DFT results

Formula, Space group, Method, Total magnetic moment per atom [μ_B/atom], measured
Lu2Mn2O7, Fd-3m, DFT (r2SCAN), 0.55, "saturation moment per atom 0.4727 μB (powder, 5 K, magnetization versus field)"
CuGa3Hf2, Cm, vdW-DF-cx, 0.00, -